We ran DSH+SOC on zinc-blende beryllium selenide (F-43m) ((001) plane strained biaxially by -0.5%) and found that its calculated band gap is 3.76 eV. In the lab, unstrained BeSe (F-43m) shows a band gap of 4.0 eV.

When LiSr2CuBi2 (P-6m2) is calculated with PBEsol, the elastic stiffness constant C44 is 28.42 GPa, the Poisson's ratio (Voigt–Reuss–Hill average) is 0.206, the aggregate compressional wave velocity VP is 3.391 km s⁻¹, the polycrystalline shear wave velocity is 2.063 km s⁻¹ and the elastic Debye temperature θD is 224.8 K.

We ran PET-OMat-S (machine-learned potential) on PbSi4GeC4 (Cm) and found that its compression modulus is 140 GPa.

When InB3N4 (P-43m) (at 3 GPa) is calculated with HSE06+BSE, the binding energy of the lowest Q = 0 exciton is 0.275 eV and the index of refraction n at a wavelength of 589 nm accounting for electron-hole attraction is 2.375.

We ran GW (G0W0 from r2SCAN) on PbHg4S5 (Imm2) and found that its calculated minimum direct band gap is 1.507 eV.

We ran MACE-MPA-0+D3(BJ) (machine-learned potential) on K2CuIrH6 (P-3m1) (+1% biaxial strain in the (0001) plane, other dimensions held) and found that its min. optical phonon freq. at Γ (imag. as negative) is -66.23 1/cm.

We ran r²SCAN on Sc3Cu3SiGe2 (P-62m) and found that its mean atomic volume is 15.8 Å³ per atom.

We ran r2SCAN+SOC on ZnHgSe2 (P3m1) (remark: doubtful: the gap is so narrow that the bands may be crossed or inverted) and found that its calculated minimum direct band gap is 0.052 eV.

We ran HSE06 on BSi2As (I-42d) ((001) plane strained biaxially by +1.5%) and found that its calculated band gap is 0.60 eV.

We ran r²SCAN on CrB-type zirconium monosilicide and found that its lattice parameter a is 3.773 angstrom, its b lattice parameter is 9.945 angstrom, its cell length c is 3.757 angstrom, its crystal density is 5.622 g/cm^3, its mean nearest-neighbour distance is 2.591 angstrom and its min. NN distance for Zr is 2.744 angstrom. In experiments on it, a = 3.764, b = 9.917, c = 3.748 Å (diffraction, on the paper's own axes). In experiments on ZrSi (orthorhombic), the density is 5.66 g/cm³.

We ran PBEsol on LaSi3Ge2 (Imm2) and found that its density of states within about 0.4 eV of the Fermi energy is 0.452 states/eV per atom, its G_VRH is 44.56 GPa, its Young's modulus (Voigt–Reuss–Hill average) is 113.7 GPa, its maximum phonon frequency at Γ (simulation cell) is 319.1 1/cm, its mixing enthalpy with respect to Immm LaGe5 and Immm LaSi5 is 30.95 meV/atom and its Poisson's ratio (Voigt–Reuss–Hill average) is 0.276.

When Pt3TeS5 (Cm) is calculated with vdW-DF-cx, the calculated band gap is 0.00 eV.

We ran PBEsol+D3 on zinc diarsenide (ZnAs2) (I4122) and found that its mean atomic volume is 20.2 Å³ per atom. When ZnAs2 (P21/c) is measured, the volume is 23.29 Å³/atom (diffraction).

When TiVRhGa (F-43m) is calculated with PBEsol, the density of states within about 0.4 eV of the Fermi energy is 0.413 states/eV per atom, the spin polarization ratio near the Fermi energy is -55.26 % and the maximum atom-resolved spin moment is 2.217 μB.

We ran PBEsol on K2SiN2 (I4/mmm) (remark: doubtful) and found that its εs is 7.0.

When RbLiF2 (Cmcm) is calculated with HSE06, the effective mass of electrons is 0.55 m₀.